{"compound": "MgZn4SSe4", "space_group": "I-4m2, no. 119", "system": "-2% strain applied along the [001] axis", "method": "DFT-r2SCAN", "strain energy Es [meV/atom]": 1.341, "uniaxial stress (tension positive) [GPa]": -0.919}
{"compound": "In4GaP5", "space_group": "Imm2, no. 44", "method": "DFT-PBEsol", "electron effective mass m* [m_e]": 0.06}
{"compound": "Zr2Ir3Al2", "space_group": "R-3m", "method": "DFT-r2SCAN", "mean density of states in a window of roughly ±0.2 eV centred on EF [states/eV per atom]": 0.239}
{"compound": "Cs2TaOCl5", "space_group": "I4mm, no. 107", "method": "DFT (LDA)", "volume per atom [Å^3/atom]": 26.0}
{"compound": "A15 Nb3Ge", "method": "OFR2", "mean density of states in a window of roughly ±0.2 eV centred on EF [states/eV per atom]": 1.412}
{"compound": "LaAgSi", "space_group": "I41md, no. 109", "system": "+2.4% biaxial (001) strain at constant perpendicular cell length", "method": "DFT-r2SCAN", "remark": "without LO-TO splitting", "ω_max(Γ) [cm-1]": 273}
{"compound": "Ru2AlSi", "space_group": "Fm-3m, no. 225", "method": "DFT-HSE06", "remark": "without LO-TO splitting", "ω_max(Γ) [cm-1]": 361}
{"compound": "Al4As3Sb", "space_group": "Pmm2", "system": "at 6 GPa", "method": "DSH", "calculated minimum direct band gap [eV]": 1.445}
{"compound": "spinel CdGa2O4", "space_group": "Fd-3m, no. 227", "observed": "band gap 3.5 eV (powder, diffuse reflectance)", "method": "DFT (LDA)", "calculated minimum direct band gap [eV]": 1.859}
{"compound": "beta-Sn", "system": "-1% equibiaxial strain in (110)", "observed": "unstrained Sn (I41/amd): volume 27.06 Å³/atom (298 K, diffraction)", "method": "PET-OMAD-S (machine-learned potential)", "volume per atom [Å^3/atom]": 26.5}
{"compound": "Al5N2PSbAs", "space_group": "Cm", "method": "DFT-HSE06", "formation energy from the elements [eV/atom]": -0.56}
{"compound": "MoCr7", "space_group": "I4/mmm, no. 139", "system": "-2% equibiaxial strain in (001)", "method": "MACE-MPA-0 (machine-learned potential)", "strain energy Es [meV/atom]": 16.58, "direction-averaged in-plane stress σip (positive for tension) [GPa]": -10.73}